DFT results

[HSE06] NbIr2 (C2/m): volume per atom = 15.1 Å³/atom
[SevenNet-0 (machine-learned potential)] AsRhSr (P2_13, No. 198): G_H = 4.65 GPa, Young's modulus (Voigt–Reuss–Hill average) = 13.66 GPa, C11 = 70.80 GPa, C12 = 70.10 GPa, C44 = 13.86 GPa, Voigt-Reuss-Hill Poisson ratio ν_VRH = 0.468
[r²SCAN] As4Ca2Ir3 (P4mm, No. 99), at the lattice parameters of Ca2Co3As4: density of states within about 0.2 eV of the Fermi energy = 0.351 states/eV per atom
[MACE-MPA-0+D3(BJ) (machine-learned potential)] Mg3Nb2O8 (C2/m, No. 12), under uniaxial strain of -3% in the [100] direction, other dimensions fixed: total energy per atom referenced to zero strain = 7.198 meV atom⁻¹, σ (uniaxial, tension positive) = -6.410 GPa
[PBEsol] ErRbS2 (P6_3/mmc, No. 194): formation energy from the elements = -1.81 eV per atom
[PBEsol] CrCo5 (P4/mmm): density of states within about 0.2 eV of the Fermi energy = 1.360 states/eV per atom, spin polarisation of the electronic states near the Fermi level = -32.09 %, maximum atom-resolved spin moment = 1.575 μ_B
[PET-MAD-S 1.6 (machine-learned potential)] Ir10NbV (C2/m, No. 12) (remark: without LO-TO splitting): maximum zone-center phonon frequency (no LO-TO splitting) = 239 cm^-1
[r²SCAN+rVV10] CoCrGaRu (F-43m, No. 216): volume per atom = 12.3 Å³/atom
[r²SCAN] Ag2CoCu3Sn2 (Pm, No. 6), pressurized to 6 GPa: unit-cell edge length a = 4.598 Å, b = 4.373 Å, lattice parameter c = 5.833 Å, ρ_calc = 9.949 g/cm³, average nearest-neighbour interatomic distance = 2.615 Å, distance from silver to the closest atom in its first coordination shell = 2.616 Å
[PET-MAD-S 1.6 (machine-learned potential)] ordered Hf0.5Ti0.5PdNiAl (Pmn2_1, No. 31): volume per atom = 14.6 Å³/atom
[MS0] BeCu2PbSe4 (I-42m, No. 121): calculated energy gap = 0.00 eV
[SevenNet-0 (machine-learned potential)] Al6CoNi2Ru (P3m1, No. 156): G_H = 42.90 GPa, Young's modulus (Voigt–Reuss–Hill average) = 116.6 GPa, C11 = 190.0 GPa, C12 = 110.8 GPa, C13 = 98.06 GPa, C33 = 247.9 GPa
[PBEsol] AsGa3Te4Zn (P1, No. 1): m_e* = 0.08 m₀
[HSE06] Bi12HfO20 (I23, No. 197): calculated energy gap = 3.37 eV
[r²SCAN] As3Bi3Nb4Ta2 (Cm, No. 8), -3% isotropic strain within the (100) plane: unit-cell edge length a = 13.27 Å, b = 3.500 Å, lattice parameter c = 10.56 Å, ρ_calc = 11.13 g/cm³, average nearest-neighbour interatomic distance = 2.656 Å, distance from niobium to the closest atom in its first coordination shell = 2.591 Å
[AM05] BaCrS2 (P4/nmm), spins up-up-down-down: maximum atom-resolved spin moment = 3.046 μ_B, E − E(FM start) = 42.12 meV per Cr atom
[LAK] ordered BeAg2Si0.5Ge0.5Te4 (Amm2, No. 38): density of states within about 0.4 eV of the Fermi energy = 0.148 states/eV per atom
[HSE06] ordered Sn0.5Ge0.5Se0.5Te0.5 (R3m, No. 160), +2% (10-10) biaxial strain, out-of-plane dimension fixed: calculated energy gap = 0.64 eV
[DD-r²SCANH] C6H9N3S2 (P2_1, No. 4), -3% isotropic strain within the (001) plane: calculated energy gap = 3.87 eV
[PBEsol] Mg4S3Te3Zn2 (P3m1, No. 156): volume per atom = 26.1 Å³/atom
[SevenNet-l3i5 (machine-learned potential)] Al3HfNiPt2Zr2 (Cm, No. 8): G_H = 22.28 GPa, Young's modulus (Voigt–Reuss–Hill average) = 63.58 GPa, maximum phonon frequency at Γ (simulation cell) = 309.4 cm^-1, Voigt-Reuss-Hill Poisson ratio ν_VRH = 0.427, v_L (polycrystal) = 4.279 km/s, isotropic aggregate V_S = 1.529 km/s
[rev-vdW-DF2] magnesium oxide: volume per atom = 9.4 Å³/atom [experimental value: volume 9.33 Å³/atom (diffraction)]
[SOGGA] Cu4MoPt5 (P4/mmm, No. 123), +2% (001) biaxial strain, out-of-plane dimension fixed: density of states within about 0.2 eV of the Fermi energy = 0.856 states/eV per atom
[PBEsol] ordered CoNiGe0.5Si0.5 (P4mm, No. 99): bulk modulus = 205 GPa
[r²SCAN] NiPdSi2 (Pmc21): formation energy from the elements = -0.48 eV per atom
[PBEsol] Zn3HgSe4 (Pmm2): G_H = 24.09 GPa, Young's modulus (Voigt–Reuss–Hill average) = 63.91 GPa, Voigt-Reuss-Hill Poisson ratio ν_VRH = 0.327, v_L (polycrystal) = 3.885 km/s, isotropic aggregate V_S = 1.972 km/s
[PBEsol] HfV2C2 (Imm2): volume per atom = 11.6 Å³/atom
[rMS-RPBEl] B4Co2Mn (Immm, No. 71), moments aligned ↑↑↓↓ (remark: doubtful: it includes the strain energy of another functional's geometry): E − E(FM start) = 11.51 meV per Mn atom
[r²SCAN] As2CuSb (I-42d, No. 122), +3% isotropic strain within the (001) plane: density of states within about 0.2 eV of the Fermi energy = 0.115 states/eV per atom, total energy per atom referenced to zero strain = 11.69 meV atom⁻¹, avg. in-plane stress (+ = tension) = 2.534 GPa
[MACE-MPA-0 (machine-learned potential)] Co4MoPt (F-43m, No. 216), +1% isotropic strain within the (001) plane: total energy per atom referenced to zero strain = 2.571 meV atom⁻¹, avg. in-plane stress (+ = tension) = 3.337 GPa
[SOGGA] Al2Co3Ga2 (R-3m, No. 166) (remark: doubtful: it includes the strain energy of another functional's geometry): formation energy from the elements = -0.42 eV per atom
[PBEsol+D3(BJ)] C10H10Br4 (P2_1/c, No. 14), pressurized to 2 GPa: calculated energy gap = 2.61 eV